Simulation summary

| formula | symmetry | system | lab value | method | remark | result |
|---|---|---|---|---|---|---|
| YMoN3 | P21/m | - | - | TM | - | electron band mass 0.92 m_0 |
| K2PuCl6 | C2/m | - | volume = 31.14 Å³/atom (diffraction) | GGA-PBEsol | - | V/N 29.7 A^3/atom |
| VPtB | Cmcm | (001) face, 5.8 Å thick | - | r²SCAN+SOC | - | computed band gap 0.00 eV |
| Rh8Ni | I4/mmm | (001) face, 7.5 Å thick | - | r²SCAN+SOC | - | mean density of states in a window of roughly ±0.2 eV centred on E_F 1.818 states/eV per atom |
| K2BaCd2Te4 | C2/m | (010) face, 4.6 Å thick | - | r²SCAN | doubtful: it includes the strain energy of another functional's geometry | γ_surf 0.28 J m⁻² |
| Lu5Sn3O | Fmmm | neutral vacancy on the O sublattice (V_O), 36-site supercell, all Δμ = 0 relative to the elemental phases | - | GGA-PBEsol | - | E_f 6.31 eV |
| Sc4Co2Au | R-3m | (0001) face, 14.2 Å thick | - | HSE | - | computed band gap 0.00 eV |
| BaSr2Zn | P4/mmm | (110) surface, 8.4 Å film | - | r²SCAN | - | vacuum work function 2.47 eV |
| TaNb11 | Immm | - | - | GGA-PBEsol | - | incompressibility 184 GPa |
| WMoS2Se2 | P3m1 | Se-site Sb (Sb_Se) (next to 3 Mo), substituted fraction x = 1/8 | - | OFR2 | doubtful: it includes the strain energy of another functional's geometry | substitution energy E_sub 2.05 eV |
| BaPtAuBi2 | P21/m | (010) face, 9.8 Å thick | - | GGA-PBEsol | - | vacuum work function 3.69 eV |
| Mg3Ru2Ga3 | P-62m | - | - | r²SCAN | - | a-axis length 7.077 Å; lattice parameter c 3.011 Å |